First-principles data

formula  symmetry  system  method  remark  result  experiment
monoclinic In<sub>2</sub>PbGeTe<sub>2</sub>  Cm, monoclinic  -  r2SCAN+rVV10  -  frequency of the highest optical mode at Γ in the computed cell 228.4 cm⁻¹; E<sub>mix</sub> (ref. InGeTe and InPbTe, both R-3m) -3.776 meV/atom  -
rhombohedral MgCdSeTe  R3m, rhombohedral  -  DFT-PBEsol  -  c<sub>13</sub> 28.66 GPa; c<sub>33</sub> 65.51 GPa; c<sub>44</sub> 11.71 GPa; Hill-averaged Poisson ratio 0.353; longitudinal sound speed in the polycrystalline material 3.602 km s⁻¹; transverse sound velocity v<sub>t</sub> of the polycrystalline aggregate 1.718 km s⁻¹  -
monoclinic GaAl<sub>3</sub>N<sub>4</sub> (gallium aluminum nitride)  C2/m, monoclinic  pressurized to 8 GPa  DFT-r2SCAN  -  frequency of the lowest Γ-point optical mode (negative values denote imaginary frequencies) 214.7 cm⁻¹; lattice thermal conductivity at 300 K, averaged over x, y and z 34.50 W m-1 K-1; mean κ<sub>lat</sub> of the monoisotopic crystal at T = 300 K 34.83 W m-1 K-1  -
CrB-type YGe  Cmcm  -  PET-OMAD-S (machine-learned potential)  -  VRH shear modulus G 53.32 GPa; E<sub>VRH</sub> 131.0 GPa; Hill-averaged Poisson ratio 0.229; longitudinal sound speed in the polycrystalline material 4.991 km s⁻¹; transverse sound velocity v<sub>t</sub> of the polycrystalline aggregate 2.960 km s⁻¹; Debye temperature from elastic constants 348.1 K  -
Hf2MoN3  Immm  -  DFT-PBEsol  without LO-TO splitting  highest optical phonon frequency at Γ 549 cm⁻¹  -
monoclinic Sr<sub>2</sub>N<sub>2</sub>Cl  C2/c, monoclinic  -  r2SCAN-L  -  average volume per atom 19.9 Å3/atom  -
trigonal Au-Cu-Co-Sn compound AuCuCoSn  P3m1, trigonal  -  DFT-HSE06  -  Debye temperature from elastic constants 185.7 K  -
tetragonal Y-Pd-Zn compound YPd<sub>6</sub>Zn  P4/mmm, tetragonal  -  DFT-PBEsol  without LO-TO splitting  highest optical phonon frequency at Γ 214 cm⁻¹  -
orthorhombic Rb<sub>2</sub>TlNO<sub>4</sub>  Imm2, orthorhombic  -  mBEEF  doubtful  hole eff. mass (directional harmonic avg.) 2.701 m_0  -
monoclinic SnGe<sub>3</sub>O<sub>8</sub>  C2/m, monoclinic  -  DFT-PBEsol  -  calculated E<sub>g</sub>^dir 1.224 eV  -
triclinic H<sub>2</sub>SeCl  P1, triclinic  -  r2SCAN+D3(BJ)  -  average volume per atom 19.5 Å3/atom  -
monoclinic Sn<sub>7</sub>GeAs<sub>8</sub>Se<sub>8</sub>  P2, monoclinic  -  DD-r2SCANH  -  calculated E<sub>g</sub>^dir 2.182 eV  -
tetragonal ScIn<sub>4</sub>N<sub>5</sub> (scandium indium nitride)  I-4m2, tetragonal  -  SCAN  -  effective mass of electrons 0.10 m_0  -
SrMoO4  P4/nbm  -  DFT-PBEsol  without LO-TO splitting  highest optical phonon frequency at Γ 874 cm⁻¹  SrMoO4 (I41/a): highest zone-centre phonon 888 cm⁻¹ (spontaneous Raman)
LaAuGa6  P4/mmm  at 10 GPa  PET-OMAD-S (machine-learned potential)  -  frequency of the lowest Γ-point optical mode (negative values denote imaginary frequencies) 25.13 cm⁻¹  -
tetragonal Mg<sub>2</sub>AgAlSe<sub>4</sub> (magnesium silver aluminum selenide)  I-42m, tetragonal  (001) in-plane biaxial strain of +2.4%  DFT-HSE06  -  average volume per atom 25.8 Å3/atom  -
trigonal Ag<sub>2</sub>Ga<sub>2</sub>S<sub>3</sub>Te  P3m1, trigonal  with the lattice vectors of In<sub>2</sub>Ga<sub>2</sub>S<sub>3</sub>Te  HSE06+D3(BJ)  -  N(E) within ~0.2 eV of E<sub>F</sub> 0.321 states/eV per atom  -
tetragonal Na<sub>2</sub>MnSnSe<sub>4</sub> (sodium manganese tin selenide)  I-4, tetragonal  -  DFT-r2SCAN  -  effective mass of electrons 0.44 m_0  -
hexagonal BaGeSb  P-6m2, hexagonal  -  PBEsol+D3(BJ)  -  formation energy from the elements -0.64 eV per atom  -
Be3Zn5S8  P3m1  -  DFT-PBEsol  -  static relative permittivity 8.4  -
rhombohedral CdHg<sub>6</sub>Se<sub>5</sub>Te<sub>2</sub>  R3m, rhombohedral  -  DFT-PBEsol  -  frequency of the lowest Γ-point optical mode (negative values denote imaginary frequencies) 13.95 cm⁻¹  -
tetragonal Ag<sub>4</sub>Pd<sub>4</sub>Ge (silver palladium germanide)  I4/mmm, tetragonal  -  DFT-r2SCAN  -  formation energy from the elements -0.09 eV per atom  -
orthorhombic La<sub>3</sub>P<sub>2</sub>Te  Immm, orthorhombic  -  r2SCAN+SOC  -  average volume per atom 29.9 Å3/atom  -
β-BeO  -  uniaxial strain ε = -1% along [110]  DFT (LDA)  -  calculated bandgap 7.39 eV  unstrained BeO (P63mc): band gap 10.6 eV
CuPt-type Ga<sub>2</sub>AsSb  -  (0001) in-plane biaxial strain of -1.5%  DFT-r2SCAN  -  N(E) within ~0.2 eV of E<sub>F</sub> 0.011 states/eV per atom; ΔE vs. the undeformed cell 5.198 meV/atom; mean in-plane stress (negative in compression) -2.214 GPa  -
tetragonal Cd-Sn compound CdSn<sub>3</sub>  I4/mmm, tetragonal  -  DFT-PBEsol  -  formation energy from the elements 0.03 eV per atom  -
rhombohedral RbInO<sub>2</sub> (rubidium indium oxide)  R3m, rhombohedral  -  DFT-PBEsol  -  static relative permittivity 10.9  -
InGaTe3  P21/m  -  DFT (LDA)  -  calculated bandgap 0.00 eV  -
triclinic Sc-In-Sn-Al compound ScInSnAl  P-1, triclinic  -  HISS  -  N(E) within ~0.4 eV of E<sub>F</sub> 0.340 states/eV per atom  -
Mo2PtCo  Pmm2  -  RPA@r2SCAN  -  formation energy from the elements -0.13 eV per atom  -
monoclinic Ti-V compound TiV  P2<sub>1</sub>/m, monoclinic  -  DFT-PBEsol  -  frequency of the lowest Γ-point optical mode (negative values denote imaginary frequencies) 110.8 cm⁻¹  -
orthorhombic Cs<sub>2</sub>PdTe<sub>2</sub> (cesium palladium telluride)  Immm, orthorhombic  -  DFT-r2SCAN  -  average volume per atom 39.1 Å3/atom  -